PBEsol gives PbRu2ZrO6 [P4/mmm] a density ρ of 8.555 g cm⁻³, a ⟨d_NN⟩ of 2.085 Å, a unit-cell edge length a of 3.824 Å, a unit cell dimension c of 7.918 Å and an average Zr-site bond length (12 nearest neighbors) of 2.517 Å. PBEsol gives Ni3In [#221] a density ρ of 9.672 g cm⁻³, a ⟨d_NN⟩ of 2.604 Å, a unit-cell edge length a of 3.683 Å and an average Ni-site bond length (12 nearest neighbors) of 2.604 Å. Experiment gives Ni3In (Pm-3m) a = 3.75 Å (powder). PBE gives Mn3CoN [#160] a density ρ of 7.264 g cm⁻³, a ⟨d_NN⟩ of 1.791 Å, a unit-cell edge length a of 5.272 Å, a unit cell dimension c of 6.774 Å and a mean distance between the Mn site and its first-shell neighbors of 1.798 Å. PBEsol gives LaTaO2Te2 [#166] a density ρ of 8.555 g cm⁻³, a ⟨d_NN⟩ of 2.576 Å, a unit-cell edge length a of 3.544 Å, a unit cell dimension c of 32.50 Å and an average Te-site bond length (7 nearest neighbors) of 3.154 Å. PBEsol predicts that Ni3Cu [#187] has a density ρ of 9.369 g cm⁻³, a ⟨d_NN⟩ of 2.451 Å, a unit-cell edge length a of 2.457 Å, a unit cell dimension c of 8.122 Å and an average Ni-site bond length (12 nearest neighbors) of 2.462 Å. PBEsol predicts that ZrSiC2 [#186] has a density ρ of 4.531 g cm⁻³, a ⟨d_NN⟩ of 1.971 Å, a unit-cell edge length a of 3.286 Å, a unit cell dimension c of 11.23 Å and an average Zr-site bond length (4 nearest neighbors) of 2.143 Å. PBEsol gives LaGaO3 [Pm-3m] a density ρ of 7.397 g cm⁻³, a ⟨d_NN⟩ of 2.091 Å, a unit-cell edge length a of 3.862 Å and an average Ga-site bond length (6 nearest neighbors) of 1.931 Å. Measurements on LaGaO3 (perovskite, Pnma) find a density of 7.208 g/cm³ (from unit-cell volume). r²SCAN+D3(BJ) gives WTaS2Se2 [#6] a density ρ of 8.122 g cm⁻³, a ⟨d_NN⟩ of 2.461 Å, a unit-cell edge length a of 5.745 Å, a b of 3.317 Å, a unit cell dimension c of 12.59 Å and a lattice parameter β (conventional cell) of 90.63 degrees.